Calculated properties

Within DFT-PBEsol, monoclinic YPb2 (space group P21/m) is found to have an ω_max(Γ) of the simulation cell of 152.6 cm^-1.
tetragonal Ag2CoSnS4 (space group I-42m) was studied in DFT (LDA) (remark: not the ground state), where its net magnetization equals 0.37 μ_B/atom.
Within HSE12s+SOC, tetragonal MgVGe (space group P4/nmm) (external pressure of 4 GPa) is found to have an average DOS within approximately ±0.2 eV of the Fermi level of 0.417 states/eV per atom.
Within DFT-r2SCAN, tetragonal NaAlSiSe4 (space group I-4) is found to have a lowest optical phonon frequency at Γ (imaginary shown as negative) of 64.70 cm^-1.
Within DFT-HSE06, orthorhombic Hf2TiN3 (space group Immm) is found to have a ΔHf of -1.76 eV per atom.
Within AM05, monoclinic Ag4InSn3Sb4 (space group Pm) is found to have a ΔHf of 0.03 eV per atom.
Within r2SCAN-L, rhombohedral Cd5Se4Te (space group R3m) is found to have a cell volume per atom of 30.4 Å³/atom.
rock salt titanium carbide was studied in SCAN, where its cell volume per atom equals 10.1 Å³/atom. Experimentally, it has a volume of 10.13 Å³/atom (diffraction).
Within DFT-PBEsol, orthorhombic Ta2NbV3Mn6 (space group Cmmm) ((010) in-plane biaxial strain of +3%) is found to have a lowest optical phonon frequency at Γ (imaginary shown as negative) of 108.5 cm^-1.
Within PBEsol+D3(BJ), trigonal KTlS (space group P3m1) is found to have a Debye temperature from elastic constants of 153.6 K.
tetragonal Mn2InGe (space group P4/mmm) was studied in DFT-HSE06 (remark: doubtful: it relaxed to a cell whose proportions differ from the given one's by over 8%; without LO-TO splitting), where its maximum zone-center phonon frequency (no LO-TO splitting) equals 176 cm^-1.
monoclinic La2Fe2AlSiC (space group Cm) was studied in DFT-PBEsol, where its bulk modulus B0 equals 81 GPa.
Within N12-SX, tetragonal CuAlTe2 (copper aluminum ditelluride) (space group P-4m2) is found to have a calculated direct gap Eg,dir of 1.733 eV. In experiments on CuAlTe2 (chalcopyrite, I-42d), the band gap is 2.06 eV (300 K).
tetragonal HfTiAu2 (space group P4mm) (external pressure of 10 GPa) was studied in DFT-PBEsol (remark: without LO-TO splitting), where its maximum zone-center phonon frequency (no LO-TO splitting) equals 278 cm^-1.
orthorhombic Nb3Mo3RuIr (space group Pmm2) was studied in PET-OMat-S (machine-learned potential), where its ΔHf equals -0.17 eV per atom.
CsPN2 (space group Fd-3m) was studied in DFT-HSE06, where its cell volume per atom equals 13.7 Å³/atom.